First-principles data

compound & symmetry & case & experiment & functional & remark & result \\
\hline
tetragonal LuLiF$_{4}$ & - & - & - & PBE0 & - & net spin moment 0.00 μ_B/atom \\
Al$_{2}$Ag$_{4}$Y & I4/mmm, tetragonal & (101) face & - & r2SCAN & - & workfunction 4.53 eV \\
AlHg$_{2}$CuTe$_{4}$ & I$\bar{4}$, tetragonal & - & - & HSE06 & - & theoretical energy band gap 0.96 eV \\
NbTiB & Cmcm, orthorhombic & spin-orbit: if heavy & - & linear response in r²SCAN & - & λ$_{ep}$ 0.85 \\
ScNbN2 & P63/mmc & - & - & r2SCAN & - & enthalpy of formation -1.88 eV/atom \\
AgBi2Se3Cl & C2/m & - & - & r²SCAN+rVV10 & - & enthalpy of formation -0.51 eV/atom \\
BaKPO$_{4}$ & Pnma, orthorhombic & temperature: 300 & - & HSE06 & - & highest principal lattice thermal conductivity at 300 K from the Peierls–Boltzmann equation with the HSE06 hybrid functional 0.89 W m⁻¹ K⁻¹; average isotopically pure lattice thermal conductivity at 300 K (BTE, HSE06) 0.84 W m⁻¹ K⁻¹; relative contribution of four-phonon processes to the scattering of heat-carrying modes at 300 K, from the Boltzmann transport equation with HSE06 27.0 %; thermal-conductivity-weighted median phonon mean free path at 300 K from HSE06 BTE calculations 3.9 nm; lattice contribution to the a-axis thermal conductivity at 300 K (HSE06 + BTE) 0.87 W m⁻¹ K⁻¹; BTE-calculated LTC along the b axis at 300 K using HSE06 0.89 W m⁻¹ K⁻¹ \\
IrFe$_{4}$ & I4/m, tetragonal & - & - & r²SCAN+rVV10 & - & hyperbolic bandwidth 0.00 eV; C*$_{ab}$ 3; CIELAB lightness 79; a* (redness/greenness) 1; b* color value (+ yellow, − blue) 3; minimum ħω_p over polarizations 4.73 eV \\
TbLiS$_{2}$ & R$\bar{3}$m, rhombohedral & - & - & r2SCAN & - & enthalpy of formation -2.12 eV/atom \\
ZnCu$_{2}$SiSeS$_{3}$ & Cm, monoclinic & - & - & HSE06 & - & theoretical direct band gap 2.26 eV; ρ 4.32 g/cm^3; formation energy with respect to competing phases 12 meV per atom \\
ordered BeSiAs$_{1.5}$P$_{0.5}$ & C2, monoclinic & - & - & DD-RSH-CAM with spin-orbit coupling & - & theoretical DD-RSH-CAM E$_{g}$(min. direct) − E$_{g}$(fundamental) 0.06 eV \\
kermesite (Sb$_{2}$OS$_{2}$) & - & - & volume = 22.01 Å³/atom (diffraction) & r²SCAN+rVV10 & - & atomic volume 22.3 Å³/atom \\
GaCo$_{8}$Fe$_{4}$Si$_{3}$ & R$\bar{3}$m, rhombohedral & (11$\bar{2}$3) face & - & r2SCAN & - & γ$_{surf}$ 2.52 J/m² \\
ordered In$_{1.5}$Ga$_{0.5}$O$_{3}$ & R$\bar{3}$, rhombohedral & (11$\bar{2}$3) face & - & r2SCAN & - & γ$_{surf}$ 1.29 J/m² \\
Ta$_{2}$Bi$_{4}$O$_{11}$ & P$\bar{1}$, triclinic & (001) face & - & r2SCAN & - & γ$_{surf}$ 0.53 J/m² \\
CrSbO$_{4}$ & Cmmm, orthorhombic & temperature: 300 & - & Boltzmann equation in the hybrid HSE06 & without scattering by spins & average lattice thermal conductivity at 300 K from the Boltzmann transport equation (HSE06) 54.89 W m⁻¹ K⁻¹; lowest principal lattice thermal conductivity (LTC) at 300 K from an HSE06 phonon BTE calculation 35.78 W m⁻¹ K⁻¹; highest-to-lowest directional ratio of lattice thermal conductivity κ$_{l}$ at 300 K obtained by solving the BTE with HSE06 2.23 \\